Computed values

formula	symmetry	system	theory	remark	theoretical smallest valence-to-conduction band gap at the same k-point [eV]	lab value
Cd$_{3}$Zn$_{3}$S$_{5}$Se	Cm, No. 8	-	PBE0@PBE	-	3.073	-
Zr$_{2}$S$_{3}$Se	P3m1, No. 156	-	HSE06@PBE	-	2.110	-
SnS2	Fd-3m	-	HSE06@PBE	-	2.153	SnS2 (P-3m1): smallest direct gap 2.88 eV (optical measurement)
MgZnSSe	R3m, No. 160	-	HSE06@PBE	-	2.801	-
potassium lithium tantalum oxide (KLiTa$_{2}$O$_{6}$)	R3, No. 146	+1.5% biaxial strain parallel to (0001), zero out-of-plane strain	HSE06	-	4.057	-
scandium gallium oxide (ScGaO$_{3}$)	P6$_{3}$/mmc, No. 194	-	AM05	-	2.992	-
Sb$_{3}$AsS$_{3}$	R3m, No. 160	-	PBE	-	1.851	-
PbCdSeTe	Pmm2, No. 25	-	HSE06@PBE	-	1.797	-
GaAl$_{2}$BN$_{4}$	Pm, No. 6	-	HSE06@PBE	-	5.062	-
hydrogen chloride	I4mm, No. 107	under an applied pressure of 3 GPa	LDA	-	4.851	-
bismuth aluminum oxide (Bi$_{3}$AlO$_{6}$)	R3, No. 146	-	r²SCAN	-	2.805	-
BiSbSe$_{3}$	-	sheet	HSE06	-	1.544	-
Ge$_{2}$Si	P3m1, No. 156	uniaxially strained by +0.75% along [11$\bar{2}$0]	GFN1-xTB (tight binding)	-	0.261	-
SiZrO$_{4}$	P2$_{1}$/c, No. 14	under an applied pressure of 3 GPa	PBEsol	-	2.784	-
lithium metaarsenite	P3m1, No. 156	same cell size and shape as LiSbO$_{2}$	r2SCAN+D3(BJ)	doubtful: it relaxed to a cell whose proportions differ from the given one's by over 8%	3.053	-
Zr$_{3}$GeO$_{8}$	I$\bar{4}$2m, No. 121	uniaxially strained by +2% along [110]	HSE06@PBE	-	6.069	-
YLuSi2O7	C2	+1.6% biaxial strain in the (001) plane, other dimensions held	LDA	-	4.349	-
CsCl-type TlI	Pm-3m	-	HSE06@PBE	-	2.618	TlI (Cmcm): band gap 2.8 eV
Ba2TiZrO6	P4/mmm	-1% uniaxial strain along [100]	PBEsol+U	-	2.526	-
alpha-cristobalite silicon dioxide	-	under an applied pressure of 10 GPa	HSEsol	-	7.615	SiO2 (P42/mnm) at ambient pressure: optical gap 8.75 eV (single crystal, 290 K, optical absorption threshold)
CaCdCl4	-	sheet	r2SCAN+D3(BJ)	-	4.896	-
CsO$_{3}$Cl	Pmn2$_{1}$, No. 31	+4.5% biaxial strain parallel to (100)	MS2	-	5.981	-
ZrSnO4	Cmmm	-1% biaxial strain in the (010) plane	PBEsol	-	2.296	-
thallium calcium fluoride (TlCaF$_{3}$)	Pm$\bar{3}$m, No. 221	same cell size and shape as CsCaF$_{3}$	PBE0@PBE	-	6.646	-
Ga$_{6}$P$_{5}$As	P3m1, No. 156	-	r²SCAN	-	1.420	-
In$_{4}$N$_{3}$Cl$_{3}$	Cm, No. 8	+0.5% biaxial strain parallel to (001)	PBEsol	doubtful: the gap is so narrow that the bands may be crossed or inverted	0.478	-
ZrTi3O8	P-4m2	-	r²SCAN	-	2.662	-
anhydrite (CaSO4)	Cmcm	-2.4% biaxial strain in the (001) plane	AM05	-	6.962	-
In$_{8}$P$_{3}$As$_{5}$	Pm, No. 6	ordered, space group Pm, 46% unlike pairs	r²SCAN	-	0.375	-
CdZn$_{3}$S$_{3}$Se	R3m, No. 160	+2% biaxial strain parallel to (0001)	HSE06@PBE	-	2.333	-
Al$_{2}$SeS	-	sheet	HSE06	-	3.494	-
sodium lithium sulfide (NaLiS$_{2}$)	P6$_{3}$/mmc, No. 194	+2.25% biaxial strain parallel to (0001)	r²SCAN	-	1.452	-